Q: What does SevenNet-l3i5 (machine-learned potential) give for Bi2TiAlO6 (No. 123)?
A: The B0 is 182 GPa.

Task: estimate the PET-OMat-S (machine-learned potential) result for calcite-type GaBO3.
Answer: B0 177 GPa

Task: estimate the GGA-PBE result for Ti2WNbRu4 (No. 47).
Answer: B0 240 GPa

Task: estimate the GGA-PBEsol result for NbP (No. 109).
Answer: B0 201 GPa
In experiments on it, the bulk modulus is 207 GPa (synchrotron XRD in a diamond anvil cell).

Q: What does CHGNet 0.3.0 (machine-learned potential) give for IrMnSb (F-43m) (on the lattice of NiMnSb)?
A: The B0 is 180 GPa.

Q: What does GFN1-xTB (tight binding) give for Al5P2As3 (No. 160)?
A: The B0 is 68 GPa.

Q: What does GGA-PBE give for NaSnSb (No. 129)?
A: The B0 is 24 GPa.

Task: estimate the PET-OMat-S+D3(BJ) (machine-learned potential) result for ScInN2 (No. 166).
Answer: B0 176 GPa

Q: What does PET-OMat-S (machine-learned potential) give for BaYMn2O5 (No. 123) (remark: not the ground state)?
A: The B0 is 114 GPa.

Q: What does PET-OMat-S (machine-learned potential) give for ZrMoN2 (No. 166)?
A: The B0 is 287 GPa.

Q: What does rev-vdW-DF2 give for ZrSSe (No. 156)?
A: The B0 is 35 GPa.

Task: estimate the PET-OMat-S (machine-learned potential) result for Ni2HgSn (No. 164).
Answer: B0 108 GPa